| Crystal | Space group | Case | Theory | Remark | Result | observed |
|---|---|---|---|---|---|---|
| tetragonal LiLaSb2O7 | No. 119 | - | MACE-MPA-0 (machine-learned potential) | - | shear modulus (Hill average) 33.48 GPa; Young's modulus (Hill average) 85.97 GPa; elastic constant C11 185.8 GPa; elastic constant C12 10.69 GPa; elastic constant C13 41.41 GPa; elastic constant C33 74.32 GPa | - |
| orthorhombic Zn2SnO4 | No. 55 | - | DFT-PBE | - | volume 12.1 Å³/atom | - |
| orthorhombic FeTe | No. 67 | -2.4% biaxial strain in the (001) plane | rev-vdW-DF2 | - | longest distance from Te to its first shell of neighbours 2.529 Å; strain normal to the (001) plane 2.075 % | - |
| orthorhombic In2B4Sb3P3 | No. 38 | - | PBE+D3(BJ) | - | formation energy 0.31 eV/atom | - |
| trigonal LiCdCoF6 | No. 163 | spins alternating (0001) planes | LDA+U | - | largest spin moment on one atom 3.205 μB | - |
| Sc5InN6 | C2/m | - | DFT-PBE | - | volume 11.8 Å³/atom | - |
| tetragonal SnPb4SSe4 | No. 107 | - | B3LYP | - | calculated band gap 0.90 eV | - |
| tetragonal Ta2Si | No. 140 | - | DFT-PBEsol | - | lattice constant a 6.141 Å; lattice constant c 5.038 Å; density 13.63 g/cm³; mean distance to the nearest neighbour 2.587 Å; shortest distance from Si to its first shell of neighbours 2.519 Å; longest distance from Si to its first shell of neighbours 2.621 Å | a = 6.157, c = 5.039 Å (Al2Cu type, tetragonal), density = 13.54 g/cm³ (X-ray) |
| hexagonal SbS | No. 194 | - | DFT (r2SCAN) | - | formation energy 0.13 eV/atom | - |
| Au3In3N2Sb2 | P4mm | - | DFT-PBEsol | - | density of states within about 0.2 eV of the Fermi level 0.414 states/eV per atom | - |
| monoclinic Sn3Pb5Se7Te | No. 6 | - | rev-vdW-DF2 | doubtful: the gap is so narrow that the bands may be inverted | hole mass (harmonic mean over directions) 0.284 m_e | - |
| Ag3VO4 | C2/c | - | DFT (r2SCAN) | - | lattice constant a 10.07 Å; lattice constant b 4.989 Å; lattice constant c 10.21 Å; density 6.298 g/cm³; mean distance to the nearest neighbour 1.915 Å; β of the conventional cell 115.6 ° | a = 10.188, b = 4.975, c = 10.201 Å (single crystal, 153 K, single-crystal X-ray diffraction, on the paper's own axes) |
| cubic K2TeBrF6 | No. 225 | at 4 GPa | MACE-MPA-0 (machine-learned potential) | - | volume 20.4 Å³/atom | - |
| tetragonal Fe2CoNi | No. 123 | at 7.5 GPa | DFT-PBEsol | - | density of states within about 0.4 eV of the Fermi level 1.076 states/eV per atom; spin polarisation near the Fermi level -65.49 %; largest spin moment on one atom 2.677 μB | - |
| marcasite-type RuAs2 | - | - | DFT-PBEsol | - | shear modulus (Hill average) 114.9 GPa; Young's modulus (Hill average) 281.3 GPa; Poisson's ratio (Hill average) 0.224; longitudinal speed of sound in a polycrystal 6.208 km/s; transverse speed of sound in a polycrystal 3.703 km/s | - |
| Hf3Al3C5 | P63/mmc | +0.5% biaxial strain in the (0001) plane | PET-OMAD-S (machine-learned potential) | - | energy relative to the unstrained cell 0.863 meV/atom; mean in-plane stress, positive in tension 2.338 GPa | - |